Computed values

With TPSS, we obtain for wurtzite CdSe in P63mc (+1% biaxial strain in the (10-10) plane) a volume of 30.0 Å³ per atom. Measurements on unstrained CdSe (P63mc) find a volume of 28.05 Å³/atom (diffraction). With PET-MAD-S 1.6 (machine-learned potential), we obtain for B6O in R-3m (at 6 GPa) a volume of 7.1 Å³ per atom. When B6O (R-3m) at ambient pressure is measured, the volume is 7.34 Å³/atom (diffraction). Calculations on TmBi2O4Br in P4/mmm (+0.75% biaxial strain in the (001) plane) with MACE-MPA-0 (machine-learned potential) yield a volume of 17.7 Å³ per atom. In experiments on unstrained TmBi2O4Br (P4/mmm), the volume is 16.95 Å³/atom (diffraction). Calculations on rhombohedral AgCl₃Mg in R3̄, No. 148 (+1.5% biaxial strain in the (0001) plane) with r2SCAN+D3(BJ)-ATM yield a volume of 22.2 Å³ per atom.